Simulation summary

compound  symmetry  case  theory  remark  result  experimental value
Na4H2ClBr  P2/m  at p = 6 GPa  BLYP  -  theoretical band-gap energy 4.31 eV  -
InZr8  I4/mmm  at the lattice parameters of Ti8In  LDA  -  theoretical band-gap energy 0.00 eV  -
AuNiSr4  P4/mmm  -  HSE06  -  atomic volume 36.2 Å³ per atom  -
GaAl2Zr6C3  C2/m  -  r2SCAN  -  atomic volume 17.2 Å³ per atom  -
Co2V3Zr  Fmm2  -  MACE-MPA-0 (machine-learned potential)  -  bulk modulus B 137 GPa  -
CuGaO2  C2/m  -  MACE-MPA-0 (machine-learned potential)  -  atomic volume 11.5 Å³ per atom  CuGaO2 (R-3m): volume 11.32 Å³/atom (diffraction)
GaBiF6  R-3  -  r2SCAN  -  lattice parameter a 5.265 Å; c 14.53 Å; ρ 5.609 g/cm^3; average nearest-neighbor distance 1.940 Å  -
VIrCo  P63/mmc  -  r2SCAN  without LO-TO splitting  maximum zone-center phonon frequency (no LO-TO splitting) 299 1/cm  -
PdCo4Fe  P2/m  -  r2SCAN  -  N(E) within ~0.2 eV of E_F 0.670 states/eV per atom; spin polarisation near the Fermi level -61.05 %; largest local magnetic moment (spin contribution) 3.103 μ_B  -
Fr5CuO2Se  P4/mmm  -  PBEsol  without LO-TO splitting  maximum zone-center phonon frequency (no LO-TO splitting) 610 1/cm  -
Na2HOCl  P21/m  -  PBEsol+D3  -  theoretical band-gap energy 3.94 eV  -
Sr4SeTeS2  Cmmm  -  LDA+SOC  -  hole conductivity effective mass (directional harmonic mean) 0.353 mₑ; Voigt–Reuss–Hill shear modulus 31.14 GPa; E_VRH 77.31 GPa; frequency of the highest optical mode at Γ in the computed cell 202.2 1/cm; excess enthalpy over a mechanical mixture of Cmmm Sr4SeTe3 and Cmmm Sr4SeS3 48.21 meV/atom; Poisson's ratio (Voigt–Reuss–Hill average) 0.241  -
SrPtAs  P-6m2  -  OFR2  -  N(E) within ~0.2 eV of E_F 0.488 states/eV per atom; mean magnitude of the group velocity on the Fermi surface 5.945 10⁵ m/s  -
Zn2HgMgO4  Pmm2  -  LDA  doubtful: the gap is so narrow that the bands may be inverted  average electron effective mass 0.10 mₑ  -
Mo2W2S7Se  P3m1  -0.75% (0001) biaxial strain  SCAN+rVV10  -  theoretical smallest direct gap 1.460 eV  -
SnNiGe  F-43m  -  PBEsol  -  N(E) within ~0.2 eV of E_F 0.381 states/eV per atom; mean magnitude of the group velocity on the Fermi surface 8.071 10⁵ m/s; Voigt–Reuss–Hill shear modulus 29.68 GPa; E_VRH 81.54 GPa; C11 161.5 GPa; C12 80.39 GPa  -
RhIrSrS6  P312  -  PBEsol  -  C33 60.35 GPa; C44 18.57 GPa; Poisson's ratio (Voigt–Reuss–Hill average) 0.392; longitudinal wave speed c_L in a polycrystal 4.280 km/s; polycrystalline shear wave velocity 1.805 km/s; θ_D from elastic constants 224.8 K  -
LaMn2Si2  I4/mmm  -  PBEsol  -  N(E) within ~0.2 eV of E_F 0.597 states/eV per atom; spin polarisation near the Fermi level -2.99 %; largest local magnetic moment (spin contribution) 1.783 μ_B  ordered moment 2.4 μB (for Mn, roughly, the total moment in a canted structure, at 2 K, by neutron diffraction)
LuAu2In2  I4/mmm  -  AM05  doubtful  N(E) within ~0.2 eV of E_F 0.436 states/eV per atom  -
Mo2S2SeTe  Cm  -  r2SCAN+D3(BJ)  -  atomic volume 20.2 Å³ per atom  -
ordered Ba0.5Sr0.5Au  P4/mmm  -  HSE12s+SOC  -  theoretical band-gap energy 0.00 eV  -
SnZrBa2O6  Fm-3m  at p = 4.5 GPa  r2SCAN  -  lattice parameter a 8.259 Å; ρ 6.845 g/cm^3; average nearest-neighbor distance 2.228 Å; smallest first-neighbour distance of tin 2.052 Å; maximum first-shell Sn–neighbour separation r_max 2.052 Å; (V − V_0)/V_0 -2.576 %  -
IrNaF6  R-3  -  HSE06  -  total magnetic moment per atom 0.25 μB per atom  -
Ge6SSe3Te2  Pmm2  -  SevenNet-0 (machine-learned potential)  -  atomic volume 25.7 Å³ per atom  -
PtSrSi3  I4mm  -  HSE06  -  N(E) within ~0.2 eV of E_F 0.254 states/eV per atom; Voigt–Reuss–Hill shear modulus 63.91 GPa; E_VRH 160.2 GPa; C11 185.3 GPa; C12 58.13 GPa; C13 72.96 GPa  -
BaMgZn2  Fm-3m  -  MACE-MPA-0 (machine-learned potential)  without LO-TO splitting  maximum zone-center phonon frequency (no LO-TO splitting) 132 1/cm  -
BaHfBi2  R-3m  +1% biaxial strain in the (0001) plane  MS-PBEl  -  N(E) within ~0.2 eV of E_F 0.242 states/eV per atom; mean magnitude of the group velocity on the Fermi surface 5.604 10⁵ m/s; strain energy 1.079 meV/atom; mean in-plane normal stress in the tension-positive convention 0.597 GPa  -
MgTe (magnesium telluride)  F-43m  under uniaxial strain of -3.6% in the [001] direction  r2SCAN  -  atomic volume 33.5 Å³ per atom  unstrained MgTe (P63mc): volume 32.42 Å³/atom (diffraction)
Ge3C  R3m  -  GFN1-xTB (tight binding)  -  bulk modulus B 93 GPa  -
LiCa  Pm-3m  -  PBEsol  -  atomic volume 30.6 Å³ per atom  -
In2MgSr3  P4/mmm  -  r2SCAN  -  ρ_0 × λ (∥ c) 17.55 10⁻¹⁶ Ω m²  -
delafossite CoPtO2  -  +3% (10-10) biaxial strain  r2SCAN  -  lattice parameter a 2.797 Å; c 18.32 Å; ρ 11.19 g/cm^3; average nearest-neighbor distance 1.939 Å; smallest first-neighbour distance of cobalt 1.901 Å; maximum first-shell Co–neighbour separation r_max 1.928 Å  unstrained CoPtO2 (delafossite, R-3m): a = 2.82, c = 17.8 Å